DFT results

Formula & Space group & Case & Theory & Remark & Result & expt. \\
\hline
tetragonal CaMnSi & P4/nmm, No. 129 & (100) surface plane, slab thickness = 5.9 Å & DFT-PBE & - & surface energy per unit area 1.2 J m-2 & - \\
BN & Cmc21 & neutral B interstitial, under +1.6% of biaxial strain in the (11-20) plane, 32-atom cell & DFT-PBEsol & - & greatest distance moved by any host atom 0.725 angstrom & - \\
rhombohedral MgSe2Sr & R-3m, No. 166 & silver on the strontium site, -1.5% biaxial strain in the (0001) plane (cubic {111}), 1 in 7 substituted & PBEsol+D3 & doubtful: it includes the strain energy of another functional's geometry & substitution energy 4.6 eV & - \\
BiBr6In & - & neutral bismuth-on-indium antisite defect in a sheet, biaxial strain ε∥ = +2.4%, cell size 32 atoms & DFT-PBEsol & - & ionization energy 7.2 eV & - \\
rhombohedral GaInSSe & R3m, No. 160 & two-dimensional crystal, 3L & DFT-r2SCAN & - & calculated lowest direct bandgap 1.421 eV & - \\
LaNi2Si2 & - & film, in (100) orientation,, thickness t ≈ 8 Å (ordered-cell indices), Y substitution at the outermost La sites & DFT-PBEsol & - & average nearest-neighbor distance ⟨dNN⟩ 2.375 angstrom; thickness d from the bottommost to the topmost atom 6.290 angstrom; separation between a replacement atom and the closest atom in the rest of the thin film 2.899 angstrom & - \\
N2ScY & - & film, in (100) orientation,, thickness ≈ 8 Å, indexed as {110} in the underlying cubic cell, La substituted for the outermost Y & DFT-PBE & - & average nearest-neighbor distance ⟨dNN⟩ 2.222 angstrom; thickness d from the bottommost to the topmost atom 7.073 angstrom; separation between a replacement atom and the closest atom in the rest of the thin film 2.275 angstrom & - \\
hexagonal SeZn & - & (10-10) surface plane, slab thickness = 10.4 Å & DFT (LDA) & - & ionization energy 5.8 eV & SeZn (F-43m): ionisation energy 6.7 eV (approximate value) \\
tetragonal ordered In0.75Ga0.25Te & I-42m, No. 121 & - & AM05 & - & ΔEf -0.3 eV per atom & - \\
rock-salt AlAs & Fm-3m & (001) surface, 7.9 Å film & MS2 & - & WF 4.8 eV & - \\
TaNb3N4 & P-6m2 & - & DFT-PBEsol & - & mean density of states in a window of roughly ±0.2 eV centred on EF 0.193 states/eV per atom & - \\
orthorhombic N2VW & Pmm2, No. 25 & niobium on the vanadium site, 1-in-8 replacement & PET-OMat-S (machine-learned potential) & - & substitution energy 0.5 eV & - \\
hexagonal MoS4Ti & P-6m2, No. 187 & phosphorus on the sulfur site (next to 3 Mo), 1-in-16 replacement & PBE+D3(BJ) & - & substitution energy 1.7 eV & - \\
TaWN2 & Imm2 & (100) surface, 7.3 Å film & vdW-DF & - & calculated band gap 0.0 eV & - \\
orthorhombic CoPtSi2 & Pmc2_1, No. 26 & - & MACE-MPA-0 (machine-learned potential) & - & compression modulus 187 GPa & - \\
ZnSiS3 & R3m & sheet, 2 layers & PBE+D3(BJ) & doubtful & WF 6.4 eV & - \\
orthorhombic ordered Sn0.5Ge0.5O2 & Pmn2_1, No. 31 & - & PBE+D3(BJ) & - & calculated band gap 0.7 eV & - \\
tetragonal As2CaCo2 & I4/mmm, No. 139 & (100) surface plane, slab thickness = 8.0 Å & DFT-PBE & - & mean density of states in a window of roughly ±0.2 eV centred on EF 0.668 states/eV per atom; maximum site-projected spin moment 0.000 Bohr magnetons & - \\
Sb4As3Br3 & C2/m & - & PBE+D3(BJ) & - & unit-cell parameter a 18.87 angstrom; unit-cell parameter b 4.035 angstrom; c-axis lattice parameter 7.314 angstrom; D_calc 5.704 g/cc; average nearest-neighbor distance ⟨dNN⟩ 2.820 angstrom; β (conventional cell) 95.94 degrees & - \\
HfTiSi2 & P21/m & - & DFT-PBEsol & - & V/N 16 A^3/atom & - \\
rhombohedral InO4ScZn & R3m, No. 160 & neutral oxygen vacancy (next to 3 In and 1 Zn), relative to the pure elements, supercell of 28 atoms & MACE-MPA-0 (machine-learned potential) & - & formation energy 4.4 eV & - \\
orthorhombic Sb2Se3 & Pnma, No. 62 & two-dimensional crystal, 2L & RPBE+D3 & - & ionization energy 4.7 eV & Sb2Se3 (orthorhombic, Pbnm setting, Pnma): ionisation energy 5.13 eV ((100) face, XPS valence band edge and secondary electron cut-off) \\
orthorhombic ClFeO & Pmmn, No. 59 & - & DFT-r2SCAN & not the ground state; doubtful: it includes the strain energy of another functional's geometry & ΔEf -1.3 eV per atom & formation enthalpy -97.65 kcal/mol (298 K) \\
orthorhombic GeNiPtSi & Pmc2_1, No. 26 & (010) surface plane, slab thickness = 11.8 Å & DFT (LDA) & - & WF 4.9 eV & - \\